First-principles data

Calculations on sanbornite (barium disilicate) (NM calculation) with r2SCAN yield an atomic volume of 15 A^3/atom. In experiments on BaSi2O5 (Pnma), the volume is 15.05 Å³/atom (diffraction). With r2SCAN, we obtain for LiCo2Ga [I4/mmm] a calculated VBM–CBM gap of 0.0 eV. Calculations on AuCu3-type ScPd3(111) with r2SCAN yield a vacuum work function of 4.4 eV. With r2SCAN, we obtain for the (101) surface of HoCr4Al8 [I4/mmm] a surface energy of 1.6 J m-2. With r2SCAN, we obtain for La2(CN2)3 [C2/m] a shear modulus G of 30 GPa and an E of 80 GPa. Calculations on Zr3SnO8 [Cmm2] (no spin) with r2SCAN yield an enthalpy of formation of -3.2 eV atom⁻¹. With r²SCAN+rVV10, we obtain for the point defect H(i) in Mg4CdTe5 [P3m1] a H–host binding energy for a single guest atom of -1.88 eV, a V(host + one H atom) − V(host) of 0.6 Å3 and a net spin moment change of the simulation cell after inserting one hydrogen atom of 1 Bohr magnetons. Calculations on the point defect Zn(In) in zinc blende indium monophosphide with a hydrogen-like model (on r²SCAN+rVV10's band mass) (remark: a hydrogen-like estimate) yield a min(ET − EV, EC − ET) for the deepest defect level of 0.05 eV and a Zn acceptor level above the valence band maximum of 0.05 eV.